Compound & Symmetry & System & Method & Computed band gap [eV] & experiment \\
\hline
W3MoO12 & P4 & +1.5% biaxial strain in the (001) plane & HSE06@PBE & 1.77 & - \\
Mg2PI & R3m & in the unit cell of Mg2AsI & GW (G0W0 from PBE) & 2.03 & - \\
CuNiSe2S2 & P2/m & uniaxial strain ∥ [001]: +1.5% & optB88-vdW & 0.00 & - \\
Cd2Mg3O5 & Immm & (001) plane strained biaxially by +1% & DFT (LDA) & 1.28 & - \\
vacancy-ordered double perovskite rubidium hexachlorostannate(IV) & - & +3% strain along the [110] axis, no transverse cell relaxation & DFT-HSE06 & 3.88 & unstrained Rb2SnCl6 (Fm-3m): optical gap 4.42 eV (powder, diffuse reflectance) \\
Re2Nb2Se7Te & Pm & (001) in-plane biaxial strain of +3%, no out-of-plane cell relaxation & PBE+D3(BJ) & 0.00 & - \\
GeSe (germanium(II) selenide) & - & freestanding sheet, biaxially strained in plane by +0.75% & HSEsol & 1.08 & - \\
Sn3S2Se4 & P3m1 & - & r2SCAN+D3(BJ) & 0.96 & - \\
AlGa2Sb3 & P3m1 & - & GW (G0W0 from PBEsol) & 0.84 & - \\
Al2GaB3N6 & Cm & uniaxial strain ∥ [100]: +1.5% & DFT-r2SCAN & 4.58 & - \\
In4S5Se & C2 & under 4 GPa & DFT-PBE & 0.37 & - \\
NbInCGe & R3m & in the unit cell of GaNbCGe & DFT-PBE & 0.00 & - \\